Relaxed structures from a DFT study of Li on La's site in La2O3 (P-3m1)

They can include metastable forms and reference structures, such as a clean host or a free molecule. Learned potentials proposed many of the starting structures, and made any amorphous part.

A periodic cell (La23LiO36, charge -1, net moment 1 μB), relaxed in DD-RSH-CAM with forces of up to 0.11 eV/Å left:
60
Lattice="7.8705 0 -6.1266 -3.9353 6.8161 -6.1266 3.9353 6.8161 6.1266" pbc="T T T"
O 1.888 5.674 -8.322
O 5.959 5.685 -8.297
O 3.951 9.11 -7.977
La 2.008 7.925 -7.676
La 5.884 7.923 -7.661
La 3.938 4.549 -7.646
O 5.627 3.482 -6.317
O 3.868 6.703 -6.164
O -0.102 6.832 -6.096
O 6.038 10.284 -6.108
La 3.895 9.087 -4.681
La 4.08 2.234 -4.615
La 5.951 5.596 -4.607
La 1.988 5.659 -4.622
La -0.102 9.08 -4.64
La 7.85 9.106 -4.64
La 5.879 12.508 -4.567
La -1.909 5.727 -4.539
O 5.866 7.931 -4.063
O 3.947 4.521 -3.962
O 1.943 7.957 -4.028
O 3.902 11.359 -3.993
O 7.899 11.401 -3.972
O 6.056 1.138 -3.95
O 0.007 4.516 -3.94
O 7.897 4.459 -3.909
O -2.071 7.971 -3.92
Li 7.894 2.289 -3.838
O 3.911 9.077 -2.267
O 7.812 9.074 -2.26
O 4.014 2.234 -2.219
O 0.014 2.257 -2.154
O 1.963 5.7 -2.224
O 5.955 5.722 -2.202
O -0.013 9.041 -2.187
O 1.921 12.522 -2.16
O 9.869 5.721 -2.132
La 1.978 7.932 -1.561
La 5.867 7.971 -1.573
La -0.008 11.255 -1.55
La 2.039 1.203 -1.546
La 0.042 4.512 -1.477
La 3.953 4.531 -1.523
La 7.887 4.579 -1.526
La 9.785 8.04 -1.542
La 3.891 11.333 -1.534
O 2.239 3.511 -0.197
O 1.97 10.168 -0.083
O 5.791 10.231 -0.075
O 0.02 13.531 -0.102
O 5.83 3.524 0.035
O 0.059 6.713 0.026
O 3.985 6.862 -0.027
O 7.936 6.889 0.023
La 5.859 5.683 1.522
La 3.959 9.068 1.514
La 1.912 5.639 1.552
O 3.904 4.526 2.207
O 1.963 7.958 2.167
O 5.945 7.979 2.17

A periodic cell (La23LiO36, charge +2, net moment 2 μB), relaxed in DD-RSH-CAM with forces of up to 0.14 eV/Å left:
60
Lattice="7.8705 0 -6.1266 -3.9353 6.8161 -6.1266 3.9353 6.8161 6.1266" pbc="T T T"
O 1.837 5.831 -8.479
O 5.877 5.698 -8.313
O 3.825 8.99 -8.24
La 3.855 4.619 -7.718
La 5.806 7.916 -7.654
La 1.942 7.927 -7.388
O 5.51 3.513 -6.277
O 3.778 6.766 -6.167
O 7.861 6.701 -6.071
O -0.021 6.848 -6.095
O 5.78 10.265 -6.055
O 7.846 0.104 -5.995
O 2.01 3.485 -6.038
O 7.232 0.902 -5.179
La 3.815 2.404 -4.75
La 5.731 12.354 -4.691
La 5.983 5.578 -4.621
La 3.891 9.052 -4.554
La 7.791 9.095 -4.643
La 1.982 5.635 -4.508
La -1.915 5.72 -4.541
La -0.003 9.043 -4.479
O 7.834 11.416 -4.097
Li 8.246 2.377 -3.969
O 7.971 4.406 -3.973
O 5.841 7.888 -4.004
O -0.028 4.55 -3.878
O 3.972 4.604 -3.878
O 1.941 7.907 -3.862
O -1.968 8.014 -3.919
O 3.798 11.333 -3.949
O 4.042 2.21 -2.333
O 7.741 9.124 -2.271
O -0.016 2.258 -2.113
O 1.969 5.587 -2.059
O 6.007 5.665 -2.146
O 9.842 5.727 -2.067
O 3.936 9.092 -2.143
O 1.87 12.561 -2.1
O -0.025 9.053 -2.042
La 2.046 1.193 -1.621
La 7.895 4.409 -1.602
La 5.843 7.937 -1.58
La -0.073 4.541 -1.463
La 4.072 4.545 -1.544
La 9.696 8.092 -1.542
La -0.018 11.278 -1.514
La 3.861 11.391 -1.517
La 1.978 7.889 -1.445
O 2.118 3.464 -0.103
O 5.792 3.36 0
O 3.986 6.771 -0.012
O 2.033 10.256 -0.039
O 8.074 7.052 0.198
La 5.796 5.709 1.546
La 3.875 9.127 1.543
La 1.924 5.711 1.61
O 3.897 4.515 2.248
O 1.905 7.995 2.154
O 5.849 7.99 2.154

A periodic cell (La23LiO36, charge -1, atomic moments summing to 0.9 μB), relaxed in r2SCAN:
60
Lattice="7.8705 0 -6.1266 -3.9353 6.8161 -6.1266 3.9353 6.8161 6.1266" pbc="T T T"
O 5.905 5.909 -8.454
O 1.958 5.704 -8.344
O 4.036 9.028 -8.162
La 2.012 7.952 -7.696
La 3.959 4.592 -7.644
La 5.906 7.971 -7.385
O 5.751 3.714 -6.332
O 1.921 3.448 -6.125
O 0.101 6.703 -6.081
O 3.944 6.746 -6.118
O 7.862 6.755 -6.093
O 1.953 10.178 -6.095
O 5.979 10.199 -6.109
O -2.159 8.251 -4.813
La -2.011 5.753 -4.686
La 0.064 9.096 -4.654
La 3.97 2.247 -4.57
La 1.937 5.641 -4.608
La 5.934 5.576 -4.565
La 3.933 9.083 -4.583
La 7.902 9.102 -4.551
La 5.954 12.566 -4.633
O 5.956 1.207 -3.988
Li 7.891 2.366 -4.033
O 5.91 7.926 -3.973
O 3.949 11.357 -3.988
O 7.864 4.438 -3.928
O -0.085 4.528 -3.946
O 3.928 4.517 -3.893
O 2.005 7.915 -3.928
O 7.918 11.366 -3.939
O -0.082 8.96 -2.256
O 9.787 5.657 -2.193
O 3.931 9.086 -2.171
O 2.004 12.518 -2.152
O 3.923 2.227 -2.12
O -0.008 2.27 -2.113
O 1.926 5.649 -2.139
O 5.922 5.661 -2.11
O 7.869 9.075 -2.147
La 3.94 4.542 -1.499
La 7.888 4.479 -1.523
La -0.107 4.555 -1.5
La 1.962 7.919 -1.504
La 5.905 7.955 -1.498
La -0.003 11.326 -1.526
La 3.963 11.379 -1.519
La 1.911 1.15 -1.36
La 9.858 7.921 -1.445
O -0.111 13.282 -0.18
O 2.15 3.479 -0.072
O 3.936 6.851 -0.035
O 7.892 6.866 0.039
O 1.912 10.192 -0.013
La 5.926 5.711 1.538
La 3.928 9.076 1.536
La 1.907 5.614 1.552
O 3.96 4.545 2.159
O 1.978 7.924 2.208
O 5.895 7.973 2.173
